Computed values

When As1 B8 P6 Sb1 in Amm2 is calculated with HSE06, the theoretical VBM–CBM gap is 1.72 eV.

When a (001) film of RhPtPd4 (about 13 Å thick (on the ordered crystal's own axes), with Cu for the outermost Pd) is calculated with HSE06, the theoretical VBM–CBM gap is 0.00 eV.

When a (100) slab of AgCl (silver chloride) in P42/mnm (7.1 Å slab) is calculated with mTASK, the theoretical VBM–CBM gap is 3.02 eV. Experiment gives bulk AgCl (face-centred cubic, Fm-3m) a band gap of 3.3 eV.

When a (110) slab of Pb5 S1 Se2 Te2 in I4mm (8.8 Å slab) is calculated with HSE06, the theoretical VBM–CBM gap is 1.38 eV.

When a (010) slab of Ga4 Ir2 Sr3 in C2/m (4.5 Å slab) is calculated with HSE06, the theoretical VBM–CBM gap is 0.00 eV.

When CdSnCl6 in R-3 is calculated with PBEsol, the theoretical VBM–CBM gap is 1.96 eV.

When FrPbSb in C2/m is calculated with r²SCAN+SOC, the theoretical VBM–CBM gap is 0.00 eV.

We ran HSE06+D3(BJ) on a sheet of VSe5 in Cmcm (2 layers) and found that its theoretical VBM–CBM gap is 0.00 eV.

When In4 N1 P3 in P3m1 is calculated with HSE06, the theoretical VBM–CBM gap is 0.00 eV.

We ran HSE06 on a (0001) slab of Ag1 Pd2 Sc4 in R-3m (22.2 Å slab) and found that its theoretical VBM–CBM gap is 0.00 eV.

We ran r²SCAN+rVV10 on a (110) slab of Ni3 Se4 Te2 in C2/m (14.4 Å slab) and found that its theoretical VBM–CBM gap is 0.00 eV.

We ran HSE12 on a (100) slab of Al3 Co4 Ta1 in I4/mmm (4.1 Å slab) and found that its theoretical VBM–CBM gap is 0.00 eV.

We ran HSE06 on In1 Sn1 in P-6m2 and found that its theoretical VBM–CBM gap is 0.00 eV. In experiments on In1 Sn1 (phase not stated), the band gap is 0 eV (a metal, no gap).

When the (110) surface of Al2CS in I-42d (10.6 Å film) is calculated with WC, the theoretical VBM–CBM gap is 1.36 eV.

We ran HISS on a (101) slab of Ru5 Ta1 Ti4 in P4/mmm (12.0 Å slab) and found that its theoretical VBM–CBM gap is 0.00 eV.

When InSbS3Se in P1 is calculated with r2SCAN, the theoretical VBM–CBM gap is 1.98 eV.

We ran LDA on Mg2CdTe3 in Cc and found that its theoretical VBM–CBM gap is 1.56 eV.

When a (11-20) slab of Cd1 Hg2 Se5 Zn2 in R3m (6.3 Å slab) is calculated with HISS, the theoretical VBM–CBM gap is 2.35 eV.

When Bi5 S5 Sb1 Te4 in Cm is calculated with LDA, the theoretical VBM–CBM gap is 0.29 eV.

We ran r2SCAN on a (110) slab of Pd1 Rh2 Ru1 in P4/mmm (3.8 Å slab) and found that its theoretical VBM–CBM gap is 0.00 eV.

We ran HSE06 on a (010) slab of Ca6 S5 in C2/m (6.0 Å slab) and found that its theoretical VBM–CBM gap is 1.33 eV.

When a (11-20) slab of Pt1 Te1 Y2 in R3m (12.4 Å slab) is calculated with HSEsol, the theoretical VBM–CBM gap is 0.00 eV.

When a 2D slab of Hf1 Pt1 S3 Se1 in Pm (number of layers: 2) is calculated with MS-PBEl, the theoretical VBM–CBM gap is 0.93 eV.

When Lu2O3 (lutetium oxide) in R-3c is calculated with mTASK, the theoretical VBM–CBM gap is 6.67 eV. In the lab, Lu2O3 (Ia-3) shows a band gap of 5.5 eV (optical edge).